Calculated properties

ordered InP0.5As0.5 (R3m, No. 160), S_P (site 1 of 4), site fraction 1/12 by HSE06 -> computed max. energy gap near EF 0.359 eV, computed HOMO-LUMO gap 0.000 eV
Na2ScAgF6 (R3, No. 146), Cl_F (4-fold site), site fraction 1/24 by r2SCANh -> computed max. energy gap near EF 4.390 eV, computed HOMO-LUMO gap 4.390 eV
CsZn2BO3Cl2 (R32, No. 155) by DSH -> computed max. energy gap near EF 8.441 eV, computed HOMO-LUMO gap 8.441 eV
stannite-type Cu2CdGeTe4 by TPSSh (remark: doubtful) -> computed max. energy gap near EF 0.492 eV
antifluorite dimagnesium carbide by DD-PBE0 -> computed max. energy gap near EF 1.406 eV, computed HOMO-LUMO gap 1.406 eV
tetragonal copper cadmium germanium selenide by GW (G0W0 from r2SCAN) -> computed max. energy gap near EF 0.221 eV, computed HOMO-LUMO gap 0.221 eV; vs experimental value: band gap 1.2 eV (α, stannite type)
SiO2 (Ibam), Ir substituting for Si (site 1 of 2), 16.7% Ir by r²SCAN (remark: doubtful) -> computed max. energy gap near EF 1.389 eV; vs experimental value: undoped SiO2 (amorphous, fused silica): band gap 8.7 eV
tritin tetroxide (P21/c, No. 14), Zr_Sn (6-fold site), 8.33% Zr doping by HSE03 -> computed max. energy gap near EF 2.428 eV, computed HOMO-LUMO gap 2.428 eV; vs experimental value: Sn3O4 (P21/c): band gap 2.61 eV (nanostructure, diffuse reflectance)
Cd3Zn5S5Se3 (Pm, No. 6), P_Se (next to 3 Cd and 1 Zn), site fraction 1/6 by HSE06 (remark: doubtful) -> computed max. energy gap near EF 1.638 eV, M_tot per cell 0.000 μ_B, maximum atom-resolved spin moment 0.000 μ_B
ordered ZnS0.5Se0.5 (P1, No. 1), neutral V_S (site 3 of 3), 36 atoms per supercell by r²SCAN -> computed max. energy gap near EF 1.713 eV, computed HOMO-LUMO gap 1.713 eV
NaCdSbS3 (C2/c, No. 15), neutral V_S (4-fold site), 24 atoms per supercell by r²SCAN -> computed max. energy gap near EF 1.233 eV, computed HOMO-LUMO gap 1.233 eV
phosphorus, Te_P in a sheet, site fraction 1/48 by PBEsol -> computed max. energy gap near EF 0.372 eV, computed HOMO-LUMO gap 0.000 eV
NaF3 (R-3m, No. 166) by HSE06 -> computed max. energy gap near EF 4.239 eV, computed HOMO-LUMO gap 4.239 eV
WAlO4 (C2/m, No. 12), P_O (site 3 of 3), site fraction 1/24 by HSE06 -> computed max. energy gap near EF 1.100 eV, computed HOMO-LUMO gap 1.100 eV, M_tot per cell 1 μ_B, maximum atom-resolved spin moment 0.460 μ_B
c-zirconium(IV) nitride, Li_Zr, site fraction 1/12 by r²SCAN (remark: doubtful) -> computed max. energy gap near EF 1.402 eV; vs experimental value: undoped Zr3N4 (cubic Th3P4 type, I-43d): band gap 1.6 eV (direct; spectroscopy combined with theory, soft X-ray spectroscopy)
PH4I (P4/nmm, No. 129), As_P, site fraction 1/8 by v2-sregTM -> computed max. energy gap near EF 3.993 eV, computed HOMO-LUMO gap 3.993 eV